Calculated properties

With GGA-PBEsol, we obtain for AuIn2 (space group No. 140) a volume of 22 Å³ per atom. When AuIn2 (Fm-3m) is measured, the volume is 22.91 Å³/atom (diffraction). With r²SCAN, we obtain for CuPdAs (space group No. 216) a volume of 16 Å³ per atom. With N12, we obtain for BaCu (space group No. 63) a volume of 33 Å³ per atom. Calculations on In5NP2As2 (space group No. 160) (at 1 GPa) with PET-MAD-S 1.6+D3(BJ) (machine-learned potential) yield a volume of 24 Å³ per atom.